DFT-HSE06 predicts that CdPtO3 (R-3, #148) has a computed E_g (direct) of 3.03 eV, a computed fundamental gap including spin–orbit effects of 2.87 eV, a D_calc of 9.54 g/cm³ and an energy above the convex hull of competing phases of 61 meV/atom.

DFT-r2SCAN gives CeTi4C2O4 (P2/m, #10) (remark: the magnetic order is undecided) a largest atom-resolved magnetic moment of 0.90 μB, a volume magnetization μ_0M of 0.10 T, an abs((N_↑ − N_↓)/(N_↑ + N_↓)) at E_F of 25 % and an energetic preference for ferromagnetism over the lowest-lying alternative ordering of 0.1 meV per magnetic atom.

an estimate of Ce³⁺'s light (r2SCAN+U ΔSCF and a learned potential's force constants) predicts that CaMg7O8 (Fm-3m, #225) has a predicted Stokes shift ΔS of the Ce³⁺ activator of 0.24 eV and an estimated bandwidth of each component of the Ce³⁺ emission doublet at 300 K of 215 meV.

r2SCAN+U predicts that Cu2TiO3 (C2/m, #12) has a D_calc of 5.36 g/cm³ and an energy above the convex hull of competing phases of 79 meV/atom.

DFT-r2SCAN predicts that the (0001) surface of Co8Ir15Zn9 (P3m1, #156) has an O adsorption energy (r2SCAN) of -0.09 eV, a N adsorption energy (r2SCAN) of -1.08 eV and a r2SCAN-calculated ΔΔE_ads(N − O) of -0.99 eV.

DFT-r2SCAN predicts that Y2AlN3 (C2/c, #15) has a bulk modulus K of 151 GPa.

r2SCAN+U predicts that Ni16MnSi7O32 (P-42m) has a D_calc of 5.36 g/cm³ and an energy above the convex hull of competing phases of 25 meV/atom.

r2SCANh gives Y7Sc4ReN12 (P3m1, #156) a D_calc of 6.17 g/cm³ and an energy above the convex hull of competing phases of 98 meV/atom.

As measured, AgGaO2 (R-3m) has a band gap of 2.5 eV (3-layer polytype, powder, diffuse reflectance). As measured, AgGaO2 (β, Pna21) has a band gap of 2.1 eV. DFT-HSE06 predicts that alpha-AgGaO2 has a computed E_g (direct) of 3.47 eV and a computed fundamental gap including spin–orbit effects of 2.04 eV.

r2SCAN+D4 gives BiAl2O3F3 (P63cm) a net magnetic moment μ of 0.0 Bohr magnetons per atom.

r2SCAN+rVV10 predicts that Na2H4TeO6 (C2/m, #12) has an E_form of -1.4 eV/atom.

Measurements on LiN3 (C2/m) find a density of 1.83 g/cm³ (monoclinic). DFT-r2SCAN gives LiN3 (C2/m, #12) a D_calc of 1.90 g/cm³, an energy above the convex hull of competing phases of 52 meV/atom and a cohesion energy of 4.15 eV/atom.

DFT-r2SCAN predicts that Mg17Ga12 (I-43m, #217) has a bulk modulus K of 51 GPa.

DFT-r2SCAN gives LiAlC (P63mc) (no spin) an atomic volume of 10 Å^3/atom.

DFT-r2SCAN gives WRuB4 (P-6m2, #187) a D_calc of 9.89 g/cm³, an energy above the convex hull of competing phases of 44 meV/atom, a cohesion energy of 6.82 eV/atom and a DOS at the Fermi level of 0.33 per eV per atom.

DFT-PBEsol predicts that the (115) surface of Be2Ga2Al4O11 (C2/c, #15) has a γ_surf of 1.5 J/m².

DFT-r2SCAN gives NaSc6SiBr12 (R-3, #148) a net magnetic moment μ of 0.0 Bohr magnetons per atom.

r2SCAN+rVV10 gives the (01-12) surface of CaSnF6 (R-3, #148) (against: Si) an ionisation potential from a semi-local functional of 10.59 eV and an EA (semi-local DFT) of 4.01 eV.

r2SCAN+rVV10 predicts that CsMnSe2 (C2/c) has a bulk modulus K of 16 GPa.

DFT-r2SCAN gives TaAlC2 (P63/mmc, #194) a shear modulus of 69.6 GPa and an E of 191 GPa.

an optimally tuned hybrid (PBE-based, with a spin-orbit correction) gives SiOSe (Pnma, #62) a computed direct–fundamental bandgap difference (optimally tuned hybrid functional) of 0.52 eV.

r2SCAN, with faces that a learned potential relaxed and DFT didn't gives gadolinium aluminum garnet (Gd3Al5O12) a formation energy of a 5 nm nanoparticle from MLIP-relaxed slabs (no DFT relaxation) of -3.346 eV/atom.

Experimentally, TiO2 (anatase, I41/amd) has a smallest direct gap of 3.5 eV. DFT-HSE06 predicts that TiO2 (Pbca, #61) has a computed E_g (direct) of 3.72 eV.

DFT-HSE06 gives Sr6Ca3Sn7Se16 (Pm-3n) a computed E_g (direct) of 0.60 eV.

DFT-r2SCAN predicts that RbAg2NbS4 (I222, #23) has an atomic volume of 26 Å^3/atom.

DFT-r2SCAN gives Ba3Zr8N12 (P-3m1, #164) an E_form of -1.7 eV/atom.

DFT-r2SCAN predicts that Hf2Ru4SnGe (P4/mmm, #123) has an atomic volume of 16 Å^3/atom.

DFT-r2SCAN predicts that K3InS3 (C2/m, #12) has a net magnetic moment μ of 0.0 Bohr magnetons per atom.

r2SCAN+U predicts that Ni3MnO4 (I4/mmm, #139) has an oxygen evolution overpotential η of 0.72 V, a reaction free energy of the OH* → O* step of 1.95 eV and a free energy of adsorption ΔG_ads of OH of 0.85 eV.

DFT-PBEsol predicts that Zr4Al2N (Pmma) has a D_calc of 5.58 g/cm³, an energy above the convex hull of competing phases of 185 meV/atom and a DOS at the Fermi level of 0.69 per eV per atom.

DFT-r2SCAN gives the (110) surface of Mg8Cd15Zn8PdO32 (C2/m, #12) a γ_surf of 0.8 J/m².

r2SCAN+rVV10 gives PF5 (P63/mmc) a net magnetic moment μ of 0.0 Bohr magnetons per atom.